DFT results

crystal	space group	lab value	method	remark	result
LiMnRe<sub>3</sub>O<sub>12</sub>	P1, no. 1	-	r2SCAN+U	-	lead of parallel spins over the best other order -2 meV per magnetic atom
Mo<sub>2</sub>RuH<sub>2</sub>	P3m1, no. 156	-	r²SCAN	-	volume 9.7 Å³ per atom
BaLaScO<sub>4</sub>	Cmcm, no. 63	-	r²SCAN	-	volume 15.6 Å³ per atom
LiScS<sub>2</sub>	R-3m, no. 166	-	PBE	-	volume 18.0 Å³ per atom
CsAgO	P-6m2, no. 187	CsAgO (I4/m): volume = 27.01 Å³/atom (diffraction)	r²SCAN	-	volume 27.1 Å³ per atom
Cs<sub>3</sub>Mn<sub>2</sub>F<sub>9</sub>	Cm, no. 8	-	r2SCAN+U+rVV10	the magnetic order is undecided	largest atomic moment 3.23 μB; magnetisation 0.37 T; lead of parallel spins over the best other order 0.0 meV per magnetic atom
KBiF4	P2_1/m, No. 11	-	r²SCAN	-	electronic permittivity by r2SCAN 2.75
Ra<sub>2</sub>SrMoO<sub>6</sub>	C2/m, no. 12	-	PBEsol	-	volume 15.9 Å³ per atom